Task: estimate the G0W0 from r2SCAN result for Bi12TiO20 [I23] (on the r2SCAN structure).
Answer: theoretical band gap 3.72 eV
When it is measured, the optical gap is 2.9 eV (sillenite, approximate absorption edge).

Task: estimate the BEEF-vdW result for Ba2GdInSe5 [Cmc21].
Answer: theoretical band gap 1.13 eV
Experiment gives Ba2GdInSe5 (Cmc21) a band gap of 2.24 eV (diffuse reflectance).